First-principles data

ZnCoS₂ in P-4m2, no. 115 / DFT-HSE06 / theoretical minimum direct band gap 3.14 eV
Ni₂Al₅Te₂ in P-3m1, no. 164, (0001)-oriented surface, non-spin-polarized / r2SCAN+rVV10 / work function Φ 3.62 eV
Ta₂V₃Si in P6₃/mmc, no. 194, (11-23)-oriented surface / DFT-r2SCAN / surface energy σ 2.91 J m⁻²
tolbachite (CuCl₂) / DFT-r2SCAN / bulk elastic modulus 15 GPa
Na₂SeO₄ in Cmcm, no. 63 / a calculation of effective masses (r2SCAN on HSE06's structure, without spin-orbit coupling) / energy separation between the CBM and the opposite-spin conduction band edge 0.00 eV / vertical energy gap from the conduction band edge to the next band up 1.78 eV / smallest energy separation to the next band among states near the valence band maximum 0.18 eV / minimum eigenvalue of the hole effective-mass tensor 2.73 m0 / highest hole effective mass in any crystal direction 7.69 m0 / abs(Ev↑ − Ev↓) 0.00 eV
Ga₂AlN₃ in P3m1, no. 156 / DFT-r2SCAN / mean atomic volume 11.1 Å³ per atom
Zn₃InAlO₆ in R3m, no. 160 / DFT-r2SCAN / enthalpy of formation -2.06 eV per atom
La₂TiVO₆ in P2₁/c, no. 14, start: r²SCAN / spin-polarised G₀W₀@r2SCAN (with r2SCAN+U's spin-orbit coupling added) / Eg (r²SCAN+G₀W₀+SOC) 1.17 eV / CBM exchange splitting Δex (G₀W₀/r²SCAN + SOC) 0.00 eV / energy of the lowest unoccupied d level above the conduction band minimum (G0W0 on r2SCAN, with SOC) 0.00 eV
Cu₂Be₃Te₄ in P-4m2, no. 115 / r2SCAN+rVV10 / density 5.80 g/cm³ / E_hull (compound itself excluded from the hull) 109 meV atom⁻¹ / cohesive energy (E_coh) 3.55 eV per atom
PdF2-type CoF₂, (111)-oriented surface / DFT-r2SCAN / ionization potential 6.33 eV
Au₂HgZn₂ in I4/mmm, no. 139 / r2SCAN+rVV10 / density 14.23 g/cm³ / E_hull (compound itself excluded from the hull) 86 meV atom⁻¹ / cohesive energy (E_coh) 2.44 eV per atom / density of states at the Fermi level 0.30 per eV per atom
ordered Mg₀.₅Cd₀.₂₅Zn₀.₂₅S in I-42m, no. 121 / TASK / theoretical TASK lowest direct band gap minus fundamental band gap 0.00 eV
TiTa₄N₆ in P6₃22, no. 182, (10-12)-oriented surface / DFT-r2SCAN / surface energy σ 2.30 J m⁻²
Pt₆AlSn in Fm-3m, no. 225 / DFT-r2SCAN / enthalpy of formation -0.54 eV per atom
Ge₂As₂S₇ in Fdd2, no. 43 / DFT-r2SCAN / ion-clamped dielectric constant 3.61 / wavenumber of the lowest optical phonon at the Γ point 19 1/cm / highest zone-centre phonon wavenumber with the longitudinal-optical (LO) correction 444 1/cm
AlB2-type MgB₂, wavelength: 633, thickness: 10 / r2SCAN, from the optical spectrum / free-carrier plasma frequency ωp 7.10 eV; vs experiment: plasma energy 6.3 eV (in the basal plane, 295 K, ellipsometry and reflectivity)